PBEsol gives Au6Bi3SeTe2 in Cm a frequency of the lowest Γ-point optical mode (negative values denote imaginary frequencies) of 33.99 cm^-1.

PBEsol gives GaMgPd2Sr in I-4m2 a bulk elastic modulus of 73 GPa.

PBEsol predicts that InSSe2Y in Cc has a V/N of 25.8 Å³ per atom.

HSE06 gives Nb5Mo in Cmmm a V/N of 17.4 Å³ per atom.

r²SCAN gives yttrium pyrogermanate in C2/m (under biaxial strain of +2% in the (001) plane) (remark: doubtful: two programs disagree under PBEsol) a frequency of the lowest Γ-point optical mode (negative values denote imaginary frequencies) of 37.16 cm^-1.

MACE-MPA-0 (machine-learned potential) gives Ca2BiNbO6 in C2/m a frequency of the lowest Γ-point optical mode (negative values denote imaginary frequencies) of -111.2 cm^-1.

HSEsol gives V2N in Pnnm (remark: without LO-TO splitting) a highest phonon wavenumber at q = 0 (without LO–TO splitting) of 703 cm^-1.

r²SCAN gives GaGeO3 in P-31m (on the lattice of GaSiO3) a calculated minimum direct energy gap of 4.338 eV.

PBEsol gives Pt3Ti2 in I4/mmm a theoretical density of 15.12 g/cm3, a mean nearest-neighbour (NN) spacing of 2.707 angstrom, an a of 2.782 angstrom, a c lattice constant of 19.32 angstrom and an average distance from the Ti site to its 12 nearest neighbors of 2.744 angstrom.

r²SCAN gives As2Cr3O2Sr2 in I-4m2 (P = 8 GPa) a N(E) within ~0.2 eV of EF of 0.243 states/eV per atom, a degree of spin polarisation around EF of 4.94 % and a largest single-site spin moment (m_max) of 3.231 μ_B. Experiment gives As2Cr3O2Sr2 (I4/mmm) at ambient pressure an ordered moment of 2.68 μB (for Cr, neutron powder diffraction).

RPA@r2SCAN gives C2Ta in P6/mmm (remark: doubtful: it includes the strain energy of another functional's geometry) a formation energy from the elements of 1.35 eV per atom.

PBEsol+SOC gives D019 Co3Mo a N(E) within ~0.4 eV of EF of 0.963 states/eV per atom, a largest single-site spin moment (m_max) of 0.369 μ_B and a largest orbital moment magnitude on any atom of 0.013 μ_B.